IrSe2 (iridium diselenide) (space group Pnma); optB88-vdW; formation energy per atom: -0.3 eV/atom
tetragonal TlS (space group I4/mcm); optB86b-vdW; formation energy per atom: -0.3 eV/atom [experiment: formation enthalpy -52.72 kJ/mol, or -0.2732 eV/atom (298 K)]
cubic Laves phase TaCo2; GGA-PBE; atomic volume: 13 Å³ per atom [experiment: volume 12.59 Å³/atom (diffraction)]
SrAl2O4 (strontium aluminate) (space group P2_1); BLYP; computed band gap Eg: 4.2 eV [experiment: optical gap 6.5 eV (onset of fundamental absorption in VUV spectra)]
scheelite-type lead tungstate; PBE0; modulus of elasticity in shear (isotropic): 25.0 GPa; Young's modulus (isotropic average): 67.2 GPa; isotropic Poisson ratio ν: 0.342; elastic tensor component C11: 108 GPa; elastic tensor component C12: 65.0 GPa; elastic tensor component C13: 50.9 GPa
B20 RuGe (space group P213); HSE; formation energy per atom: -0.4 eV/atom
LaAuSb2 (space group P4/nmm); HSE; atomic volume: 26 Å³ per atom [experiment: volume 25.66 Å³/atom (diffraction)]
C15 LaPt2 (space group Fd-3m); HSEsol; atomic volume: 19 Å³ per atom [experiment: volume 19.58 Å³/atom (diffraction)]